Simulation summary

When chalcopyrite MnGeAs2 is calculated with rev-vdW-DF2, the cell volume per atom is 23 Å^3/atom.
We ran rVV10 on cubic CoSe2 in Pa-3 and found that its lattice constant a is 5.950 Å. When it is measured, a = 5.859 Å (diffraction).
We ran PBE0 on CuFeSe2 in P-42m (remark: in its own antiferromagnetic order) and found that its magnetic moment is 0.0 μB per atom.
When B2 RuGa in Pm-3m is calculated with revPBE, the E_form is -0.3 eV/atom. Experimentally, RuGa (Pm-3m) has a formation enthalpy of -70.8 kJ/mol (powder, high-temperature direct synthesis calorimetry).
We ran PBE0 on monoclinic Bi3FeMo2O12 (remark: in its own antiferromagnetic order) and found that its magnetic moment is 0.0 μB per atom.
When PdSn2 in I4_1/acd is calculated with vdW-DF2, the lattice constant a is 6.860 Å and the cell length c is 25.981 Å. In the lab, it shows a = 6.492, c = 24.363 Å (tetragonal, powder XRD).
When sanbornite (BaSi2O5) is calculated with r²SCAN+D4, the cell volume per atom is 15 Å^3/atom. When BaSi2O5 (Pnma) is measured, the volume is 15.05 Å³/atom (diffraction).
When chalcopyrite-type ZnGeP2 is calculated with GGA-PBE, the E_form is -0.2 eV/atom. As measured, it has a formation enthalpy of -0.251 eV/atom.
We ran HISS on hexagonal ZnS (r2SCAN-optimized structure) and found that its calculated smallest direct gap is 3.99 eV. As measured, it has a band gap of 3.91 eV (2H, 2 K, gap at Gamma).
When SrMg3SiN4 in I4_1/a is calculated with SCAN, the cell volume per atom is 12 Å^3/atom. In the lab, it shows a volume of 12.40 Å³/atom (293 K, diffraction).
We ran LAK on rhombohedral BiFeO3 in R3c and found that its calculated VBM–CBM gap is 2.3 eV.
We ran vdW-DF3-opt2 on EuSe2 in I4/mcm (remark: in its own antiferromagnetic order) and found that its magnetic moment is 0.0 μB per atom. In the lab, it shows a saturation moment per atom of 2.333 μB (tetragonal, single crystal, in a saturating field, 2 K, isothermal magnetisation).
We ran r²SCAN-L on OsSb2 in Pnnm and found that its calculated VBM–CBM gap is 0.5 eV. In the lab, it shows a band gap of 0.2 eV.
When NbSe3 in P2_1/m is calculated with PBE0, the lattice constant a is 10.599 Å, the b lattice parameter is 3.487 Å, the cell length c is 15.970 Å and the β is 110.80 °.
We ran r²SCAN+D3 on PbVO3Cl in Pnma and found that its cell volume per atom is 16 Å^3/atom.
When K3B6O10Br in R3m is calculated with revPBE+D3, the cell volume per atom is 13 Å^3/atom. Measurements on it find a volume of 13.12 Å³/atom (296 K, diffraction).
When CdCr2S4 thiospinel is calculated with optB86b-vdW, the magnetic moment is 0.9 μB per atom. When it is measured, the saturation moment per atom is 0.86 μB (spinel).
When BiCdO2Cl in P21/m is calculated with r²SCAN+D3, the E_form is -1.4 eV/atom.
When Cu2MgSiS4 in Pmn2_1 (r2SCAN-optimized structure) is calculated with r²SCAN with spin-orbit coupling, the calculated VBM–CBM gap is 2.2 eV. Experimentally, Cu2MgSiS4 (Pmn21) has a band gap of 3.2 eV (powder, UV/Vis/NIR diffuse reflectance).
We ran rev-vdW-DF2 on Sr2ZnSn2OS6 in P-421m and found that its E_form is -1.3 eV/atom.
When β-brass (CuZn) in Pm-3m is calculated with HSE06+D3, the isotropic shear modulus is 49.1 GPa, the E (polycrystalline average) is 132 GPa, the Poisson's ratio (polycrystalline average) is 0.340, the stiffness matrix element C11 is 153 GPa, the stiffness matrix element C12 is 129 GPa and the stiffness matrix element C13 is 129 GPa. As measured, it has a shear modulus of 36.9 GPa (298 K, Hill average of single-crystal elastic constants, ultrasonic), a Poisson's ratio of 0.356 (298 K, adiabatic, Hill average of single-crystal elastic constants, ultrasonic), a C11 of 129.1 GPa (bcc, single crystal, ordered) and a C12 of 109.7 GPa (experiment). As measured, CuZn (bcc) has a Young's modulus of 98.067 GPa (polycrystal).
We ran AM05 on zircon-type GdVO4 and found that its stiffness matrix element C33 is 303 GPa, its stiffness matrix element C44 is 42.7 GPa and its stiffness matrix element C66 is 15.1 GPa.
When LaVI5O16 in P21/c is calculated with r²SCANh, the cell volume per atom is 15 Å^3/atom. In experiments on LaVI5O16 (P21/c), the volume is 15.52 Å³/atom (293 K, diffraction).
When chalcopyrite CuGaTe2 in I-42d is calculated with GGA-PBEsol, the E_form is -0.2 eV/atom. Measurements on CuGaTe2 (I-42d) find a formation enthalpy of -168.2 kJ/mol, or -0.4358 eV/atom.